Simulation summary

formula	symmetry	functional	calculated band gap Eg [eV]	observed
2H-NbS2	P63/mmc	rev-vdW-DF2	0.00	band gap 0 eV (a metal, no gap)
NaAcS₂	P3m1, trigonal	HSE06 hybrid DFT	3.59	-
Pd₄CuInSi	P4/mmm, tetragonal	r2SCAN meta-GGA	0.00	-
Tl₄V₂O₇	P-3m1, trigonal	evGW0	4.49	-